Calculated properties

| compound | symmetry | case | functional | remark | result | measured |
|---|---|---|---|---|---|---|
| HfCd2O4 | C2/m | - | rSCAN | - | harmonic average of the effective mass of holes over crystal directions 1.554 m_e | - |
| Rb2SiH6 | Fm-3m | - | MACE-MPA-0 (machine-learned potential) | - | E_form -0.23 eV per atom | - |
| Fe4NiCo3 | Im-3m | - | HSEsol | - | electronic DOS in a window of about ±0.2 eV centered on the Fermi energy 0.276 states/eV per atom; DOS spin polarization near EF -37.69 %; maximum atom-resolved spin moment 3.443 μ_B | - |
| In3NAsSb | P3m1 | ε = +1% along [1-100], all other strain components zero | PBEsol | - | electronic DOS in a window of about ±0.2 eV centered on the Fermi energy 0.186 states/eV per atom; directionally averaged resistivity–mean free path product 66.51 10⁻¹⁶ Ω m²; E(ε) − E(0) 0.531 meV atom⁻¹; tension-positive uniaxial stress 0.714 GPa | - |
| Zr2Pt2GePb | R3m | - | PBEsol | - | harmonic average of the effective mass of holes over crystal directions 0.395 m_e; Hill shear modulus 60.76 GPa; isotropic Young's modulus in the Voigt–Reuss–Hill (VRH) scheme 160.0 GPa; c11 231.3 GPa; c12 105.4 GPa | - |
| CuAl2-type iron hemiboride | - | P = 16 GPa | LDA | - | electronic DOS in a window of about ±0.2 eV centered on the Fermi energy 0.750 states/eV per atom; DOS spin polarization near EF -19.79 %; maximum atom-resolved spin moment 1.879 μ_B | Fe2B (tetragonal CuAl2-type, I4/mcm) at ambient pressure: ordered moment = 1.9 μB (for Fe) |
| TiSi2-type Al2Ru | - | under biaxial strain of +1% in the (100) plane, other dimensions fixed | MACE-MPA-0 (machine-learned potential) | - | frequency of the lowest Γ-point optical mode (negative values denote imaginary frequencies) 119.0 cm^-1 | - |
| columbium | Fddd | (010) in-plane biaxial strain of +1.5% | EAM (force field) | without LO-TO splitting | highest optical phonon frequency at Γ 182 cm^-1 | - |
| LiAuPtTi | I-4m2 | fixed TiPtAuCu cell | PET-MAD-S 1.6 (machine-learned potential) | without LO-TO splitting | highest optical phonon frequency at Γ 429 cm^-1 | - |
| AgCaPO4 | I-4 | - | HSE06 | - | average volume per atom 16.8 Å3/atom | - |
| ScZrY2P2 | Immm | - | OFR2 | - | average volume per atom 20.4 Å3/atom | - |
| Rh3CoSi8 | P422 | - | MS2 | - | computed E_gap 0.00 eV | - |